Computed values

At the DFT-r2SCAN level, ordered Mg<sub>0.5</sub>Zn<sub>0.5</sub>S (Cm) (-1.2% equibiaxial strain in (001)) shows an atomic volume of 20.7 Å3/atom.
According to GFN1-xTB (tight binding), 4H-silicon carbide (under an applied pressure of 3 GPa) has an atomic volume of 11.1 Å3/atom. In experiments on SiC (24-layer polytype, R3m) at ambient pressure, the volume is 10.37 Å³/atom (diffraction).
At the PBE+U level, ScCoBO<sub>4</sub> (Pmc2<sub>1</sub>) shows an E<sub>f</sub> of -2.81 eV/atom.
According to DFT-PBEsol, ordered Hf<sub>0.5</sub>Ti<sub>0.5</sub>O<sub>2</sub> (P-42<sub>1</sub>m) (+1.2% equibiaxial strain in (001)) has a calculated energy band gap of 2.37 eV. Experimentally, Hf0.5Ti0.5O2 (orthorhombic, Pbcn) has an optical gap of 3.42 eV (nanostructure, nanocrystalline sputtered film, allowed indirect transition, optical transmission).
According to DFT-PBEsol, AlCoO<sub>3</sub> (Pm-3m) has a crystallographic density D<sub>x</sub> of 4.727 g cm⁻³, an average nearest-neighbor distance ⟨d<sub>NN</sub>⟩ of 1.954 Å, an a-axis length of 3.610 Å and an average nearest-neighbor distance at the 12-coordinate Al site of 2.553 Å.
At the B3LYP level, ZrSi<sub>3</sub>O<sub>8</sub> (Cmmm) shows a calculated energy band gap of 5.12 eV.
According to PET-OMAD-S (machine-learned potential), ordered CuIn<sub>0.5</sub>Ga<sub>0.5</sub>Se<sub>2</sub> (I-4) has an atomic volume of 22.8 Å3/atom.
According to HSE06@PBE, Mg4H2O5 (P-3m1) has a calculated smallest direct gap of 6.155 eV.
At the DFT-PBEsol level, a sheet of Ti2Te3S shows a DOS near E<sub>F</sub> (about ±0.2 eV) of 0.630 states/eV per atom.
At the DFT-PBE level, Zn<sub>2</sub>Al<sub>5</sub> (C2/m) (+3% equibiaxial strain in (001)) (remark: doubtful) shows a strain energy per atom of 10.76 meV atom⁻¹.
According to WC, Pd<sub>3</sub>Cu<sub>3</sub>Sn<sub>2</sub> (R-3m) has a DOS near E<sub>F</sub> (about ±0.2 eV) of 0.357 states/eV per atom.
At the revTPSS level, WSiC<sub>2</sub> (P6<sub>3</sub>mc) shows a DOS near E<sub>F</sub> (about ±0.2 eV) of 0.471 states/eV per atom.
At the DFT-PBEsol level, GaAl2N3 (P3m1) (P3m1 order with 17% unlike pairs) shows an atomic volume of 10.8 Å3/atom.
At the DFT-HSE06 level, a sheet of WTiTe4 (remark: doubtful: this k-mesh is coarse for a metal) shows a work function of 5.01 eV.
According to DFT-PBE, a sheet of Hf3SnSe4Te4 (remark: doubtful) has a DOS near E<sub>F</sub> (about ±0.2 eV) of 0.223 states/eV per atom.
At the optB88-vdW level, InGaZnO<sub>4</sub> (IGZO) (R3m) (ε_[11-20] = -1%, uniaxial) shows a calculated smallest direct gap of 1.212 eV. Experiment gives unstrained InGaZnO4 (R-3m) a band gap of 3.27 eV (powder, optical gap).
At the DFT-r2SCAN level, Ru<sub>11</sub>Pt (Pmm2) (ε_[100] = -0.75%, uniaxial) shows an a-axis length of 2.688 Å, a length of lattice vector b of 12.88 Å, a c-axis lattice parameter of 4.706 Å, a crystallographic density D<sub>x</sub> of 13.32 g cm⁻³, an average nearest-neighbor distance ⟨d<sub>NN</sub>⟩ of 2.625 Å and a distance from platinum to the closest atom in its first coordination shell of 2.688 Å.
According to DFT-r2SCAN, Sn2S3Se (P3m1) (remark: doubtful) has a DOS near E<sub>F</sub> (about ±0.2 eV) of 0.080 states/eV per atom.
According to DFT-PBEsol, Hf<sub>3</sub>Si<sub>3</sub>N<sub>8</sub> (R-3m) has a calculated energy band gap of 1.31 eV.
At the PET-OMat-S (machine-learned potential) level, NiAg7 (Cmmm) shows a lowest q = 0 optical phonon frequency ν<sub>opt</sub> (minus sign if imaginary) of 52.47 cm-1.
According to DFT-r2SCAN, LiInCl<sub>2</sub> (R-3m) (under an applied pressure of 9 GPa) has an a-axis length of 3.431 Å, a c-axis lattice parameter of 21.61 Å, a crystallographic density D<sub>x</sub> of 4.358 g cm⁻³, an average nearest-neighbor distance ⟨d<sub>NN</sub>⟩ of 2.549 Å and an average nearest-neighbor distance at the 6-coordinate In site of 2.992 Å.
According to DFT-PBEsol, MnSe<sub>2</sub> (manganese diselenide) (Pnma) (using the MnS<sub>2</sub> cell parameters) has a DOS near E<sub>F</sub> (about ±0.4 eV) of 0.665 states/eV per atom and a maximum spin magnetic moment on a single atom of 1.619 μB. Experimentally, unstrained MnSe2 (cubic, Pa-3) has an ordered moment of 5 μB (for Mn, 4.2 K).
According to DFT-PBE, BaAg<sub>2</sub>Se<sub>2</sub> (P-3m1) has a calculated energy band gap of 0.54 eV.
According to PBE+D3, antifluorite lithium telluride has a lowest q = 0 optical phonon frequency ν<sub>opt</sub> (minus sign if imaginary) of 267.9 cm-1.